As measured, SiO2 (amorphous) has an ionisation energy of 9.4 eV. Calculations on the (100) surface of alpha-cristobalite SiO2 (P41212) (10.1 Å film) with PBE+D3(BJ) yield an ionization potential of 7.05 eV.
With PBE+D3(BJ), we obtain for a 2D slab of ScSbSeTe₂ (Cm, no. 8) (2L) an average nearest-neighbor distance of 2.879 Å, a distance between the outermost atomic planes of 16.78 Å and an average interlayer distance d of 9.897 Å.
With r2SCAN, we obtain for InSc₂N₃ (I4/mmm, no. 139) a GH of 137.2 GPa, a VRH Young's modulus of 335.8 GPa, a second-order elastic constant C11 of 409.7 GPa, a second-order elastic constant C12 of 77.16 GPa, a second-order elastic constant C13 of 127.2 GPa and a second-order elastic constant C33 of 340.8 GPa.
Calculations on an Al₂Sc₃N₅(100) slab (C2/m, no. 12) (17.7 Å thick layer) with PBE yield an ionization potential of 4.98 eV.
Calculations on MgIn2N2 (R-3m) with PBEsol (remark: doubtful: it includes the strain energy of another functional's geometry) yield a formation enthalpy of -0.41 eV/atom.
In experiments on SnSSe (alloy, P-3m1), the band gap is 1.59 eV (nanostructure, diffuse reflectance). With HSEsol, we obtain for SnSSe (C2, no. 5) a calculated widest gap in the density of states around EF of 1.204 eV and a calculated gap between the highest occupied and lowest unoccupied levels of 1.204 eV.
When Pb2Au (I4/mcm) is measured, the formation enthalpy is -1.5 kcal/mol (298 K). With PET-OMAD-S (machine-learned potential), we obtain for Pb₂Au (I4/mcm, no. 140) a formation enthalpy of -0.07 eV/atom.
With r2SCAN, we obtain for CdSrF₄ (P4/mmm, no. 123) (remark: doubtful: the cell and its end members may not have kept one structure) an enthalpy of mixing ΔH_mix from the Fm3̄m end members CdF₂ and SrF₂ of 27.39 meV atom⁻¹.
Calculations on P substituting for S (P_S) in MnS (R3̄m, no. 166) (1-in-14 replacement) with PBE (remark: doubtful) yield a M_tot per cell of 0.001 μB and a maximum local spin moment of 4.356 μB.
Calculations on Ta substituting for Sn in SnGeSi2O8 (Immm) (1 in 4) with LDA (remark: doubtful: it includes the strain energy of another functional's geometry) yield an energy of substitution of -3.23 eV.
With PBEsol, we obtain for a NiCoBeGe(110) slab (F4̄3m, no. 216) (3.9 Å thick layer) an average nearest-neighbor distance of 2.267 Å, a separation of the film's two opposite outermost atomic planes of 2.367 Å and a shortest interatomic distance d_min of 2.224 Å.
With PBEsol, we obtain for Pb₆Se₂STe₃ (Cm, no. 8) (remark: doubtful) a mh* (harmonic average over directions) of 0.106 m_0.
With TPSS, we obtain for a Pb₃S₂Se(101̄0) slab (P3̄m1, no. 164) (7.3 Å thick layer) an electron affinity of 4.00 eV.
Calculations on SnSi₃O₈ (C2/m, no. 12) with LDA yield a mh* (harmonic average over directions) of 1.320 m_0.
Calculations on V2SnMoO8 (Immm) with LAK yield an average DOS within approximately ±0.4 eV of the Fermi level of 0.240 states/eV per atom, a spin polarization near the Fermi level of 99.98 % and a maximum local spin moment of 1.342 μB.
Calculations on W substituting for Ta in TiTaAl6 (P4/mmm) (1 in 4) with WC yield an average DOS within approximately ±0.4 eV of the Fermi level of 0.292 states/eV per atom.
With PBE, we obtain for F substituting for O (F_O) (next to 1 Ga and 3 Zn) in ZnGaInO₄ (R3m, no. 160) (25% F-doped) (remark: doubtful) a c-axis lattice parameter of 30.70 Å and a relative variation of the volume per atom of 16.59 %.
With PET-OMat-S (machine-learned potential), we obtain for Hg substituting for Al (next to 3 As and 1 P) in Al2PAs (P3m1) (1 in 18) an energy of substitution of 1.95 eV.
As measured, NbLiO3 (R3c) has an electron affinity of 1.5 eV. With HSE06, we obtain for a ferroelectric NbLiO₃(112̄0) slab (R3c, no. 161) (10.3 Å thick layer) an electron affinity of 3.51 eV.
With mBJ, we obtain for Al₆Sc₉CN₁₄ (C2/m, no. 12) a maximum local spin moment of 0.377 μB.
Calculations on a 2D slab of TiWTe₃Se with PBEsol (remark: doubtful) yield a WF of 5.06 eV.
With LAK, we obtain for AgLiH₂F₄ (P2/m, no. 10) a calculated energy gap of 2.95 eV.
Calculations on a W₂TaSi₆(100) slab (C2/m, no. 12) (4.0 Å thick layer) with r2SCAN yield a surface energy σ of 2.15 J/m^2.
With RPBE, we obtain for Ge₃Sn (P3m1, no. 156) (remark: doubtful) an average DOS within approximately ±0.4 eV of the Fermi level of 0.130 states/eV per atom.
With PBE, we obtain for Cl substituting for Te (Cl_Te) in Mg₂STe (Cm, no. 8) ((112̄0) biaxial strain ε∥ = +2.4% (ordered-cell indexing), 1 of 8 sublattice sites) an a-axis lattice constant of 7.654 Å, a b-axis length of 4.217 Å, a c-axis lattice parameter of 7.187 Å, a doped-site bond distance d_avg, averaged over the 4 nearest neighbours of 2.842 Å and a relative variation of the volume per atom of -0.227 %.
Calculations on YF3 (Pm-3m) with PBE yield a calculated widest gap in the density of states around EF of 7.184 eV and a calculated gap between the highest occupied and lowest unoccupied levels of 7.184 eV.
With r2SCAN, we obtain for a Mo₂P₂O(0001) slab (R3̄m, no. 166) (12.4 Å thick layer) a calculated energy gap of 0.00 eV.
With RPBE, we obtain for AlAg₂F₅ (P4/mmm, no. 123) (remark: doubtful: the cell is unstable against strain in DFT) a bulk modulus of 37 GPa.
Calculations on a Cd₂SeTe(112̄0) slab (P3m1, no. 156) (4.5 Å thick layer) with HSE06 yield an electron affinity of 3.32 eV.
Calculations on Rb₇CsO₄ (R3m, no. 160) with PBEsol yield a formation enthalpy of -0.96 eV/atom.
Calculations on Nb substituting for Mo (next to 8 Al and 4 Mo) in Mo3Al5 (Pmmm) (16.7% Nb) with PBEsol yield an average DOS within approximately ±0.4 eV of the Fermi level of 0.625 states/eV per atom.
With PBEsol, we obtain for a neutral Ga interstitial in InGaAl4P4As2 (C2) (48-atom cell, from the pure elements) (remark: doubtful) a formation energy of 2.86 eV.